In experiments on NaO4Cl (Cmcm), the volume is 13.58 Å³/atom (diffraction). NaO$_4$Cl (space group I$\bar{4}$2m, #121) was studied in r2SCAN meta-GGA, where its volume per atom equals 12.8 Å³ per atom.
Li$_4$AuBr$_5$ (space group R3m, #160) was studied in r2SCAN meta-GGA, where its volume per atom equals 25.9 Å³ per atom.
Within PBEsol+U, Cd$_3$Zn$_2$S$_3$Se$_2$ (space group R3m, #160) is found to have a volume per atom of 23.5 Å³ per atom.
Within DFT (PBEsol), TaMoB$_2$ (space group Amm2, #38) is found to have a volume per atom of 10.6 Å³ per atom.
Within optPBE-vdW, ZrPSe (space group Immm) is found to have a volume per atom of 19.7 Å³ per atom.
As measured, unstrained Ag (Fm-3m) has a volume of 17.06 Å³/atom (diffraction). Ag (space group Fm-3m) (+0.8% uniaxial strain along [111]) was studied in EAM (force field), where its volume per atom equals 17.2 Å³ per atom.
Cs2CaZnAs2 (space group P-4m2) was studied in DFT (PBEsol), where its volume per atom equals 31.0 Å³ per atom.
SrCaAuBi (space group F$\bar{4}$3m, #216) was studied in DFT-LDA, where its volume per atom equals 27.0 Å³ per atom.